Simulation summary

Compound & Symmetry & Case & Functional & Remark & Result & experimental value \\
\hline
tetragonal Mn$_3$Ge & I4/mmm, tetragonal & +0.5% (100) biaxial strain & r²SCAN & not the ground state & lowest optical phonon at the zone centre (negative if imaginary) 181.3 cm⁻¹ & - \\
tetragonal Mg$_2$La$_2$Pd & I4/mmm, tetragonal & in the Mg$_2$Sc$_2$Pd lattice & GGA-PBEsol & - & computed band gap 0.00 eV & - \\
trigonal AlIn$_5$As$_6$ & P$\bar{3}$1m, trigonal & - & HSE06 & - & formation energy -0.06 eV per atom & - \\
tetragonal TaNbSn & I4mm, tetragonal & - & SOGGA & - & volume 18.5 Å³ per atom & - \\
MgY3S & Pm-3m & - & LDA & - & density of states within about 0.2 eV of the Fermi level 0.870 states/eV per atom & - \\
rhombohedral CdIn$_2$GeO$_6$ & R$\bar{3}$, rhombohedral & - & PET-MAD-S 1.6 (machine-learned potential) & - & elastic constant C44 58.25 GPa; Poisson's ratio (Hill average) 0.293; longitudinal speed of sound in a polycrystal 5.987 km/s; transverse speed of sound in a polycrystal 3.240 km/s; elastic Debye temperature 469.2 K & - \\
trigonal Mg$_2$Zn$_4$Se$_5$Te & P3m1, trigonal & - & PET-OMat-S (machine-learned potential) & - & lowest optical phonon at the zone centre (negative if imaginary) 23.38 cm⁻¹ & - \\
tetragonal Na$_2$TeCl$_2$Br$_4$ & I4/m, tetragonal & - & rMGGAC & - & hole mass (harmonic mean over directions) 1.406 m_e & - \\
orthorhombic K$_2$MgH$_3$F & Immm, orthorhombic & +2% equibiaxial strain in (001), other strain components zero & r²SCAN & - & mean distance to the nearest neighbour 2.232 Å; shortest distance from K to its first shell of neighbours 2.782 Å; longest distance from K to its first shell of neighbours 2.901 Å & - \\
LaYCu2 & Fm-3m & - & r²SCAN & - & density 6.511 g/cm³; mean distance to the nearest neighbour 3.086 Å; lattice constant a 7.127 Å; mean distance from the Cu site to its 8 nearest neighbours 3.086 Å & - \\
cubic Nb$_3$As & Pm$\bar{3}$n, cubic & - & HSE06 & - & volume 16.6 Å³ per atom & Nb3As (P42/n): volume = 17.22 Å³/atom (diffraction) \\
rhombohedral BaSrAuZn & R3m, rhombohedral & - & SevenNet-l3i5 (machine-learned potential) & - & volume 38.8 Å³ per atom & - \\